At the PBEsol level, ordered Sn0.25Si0.75O2 (space group C2/m) ((010) in-plane biaxial strain of -1%) shows a longest O–neighbour distance in the first coordination sphere of 2.008 Å and an out-of-plane strain normal to (010) of 0.605 %.

According to AM05, rock-salt SnAs (space group Fm-3m) has an electronic DOS in a window of about ±0.2 eV centered on the Fermi energy of 0.318 states/eV per atom and a mean Fermi velocity ⟨vF⟩ of 14.97 10⁵ m/s.

According to MACE-MPA-0+D3(BJ) (machine-learned potential), B4N3P (space group P-6m2) (remark: without LO-TO splitting) has a top zone-centre optical mode of 1605 cm^-1.

According to HSE06@PBE, Ba6GeN2Te (space group P-6m2) (-1% biaxial strain in the (0001) plane) (remark: doubtful: the step to a band edge, which was taken from another method's bands, may not hold here) has a calculated bandgap of 0.61 eV.

In experiments on Fe3Sn (P63/mmc), the ordered moment is 2.2 μB (for Fe, saturation magnetisation). At the PBE level, Fe3Sn (space group Fm-3m) (ferromagnetically ordered) shows an electronic DOS in a window of about ±0.4 eV centered on the Fermi energy of 0.922 states/eV per atom, a spin polarization near the Fermi level of -45.09 % and a maximum atom-resolved spin moment of 2.594 μB.

At the PET-MAD-S 1.6 (machine-learned potential) level, AgCdInSb2 (space group Cmc21) (-1% biaxial strain in the (001) plane) shows a volume of 26.5 Å³ per atom.

According to PBE, Li2TaNbO6 (space group R-3) (+1% biaxial strain in the (10-10) plane) has a volume of 11.0 Å³ per atom.

Experimentally, unstrained CuInO2 (3-layer polytype, R-3m) has a highest zone-centre phonon of 678 cm⁻¹ (powder, Raman). At the PET-OMAD-S (machine-learned potential) level, 2H-copper indium oxide (+3% strain along [0001], no Poisson relaxation) (remark: without LO-TO splitting) shows a top zone-centre optical mode of 641 cm^-1.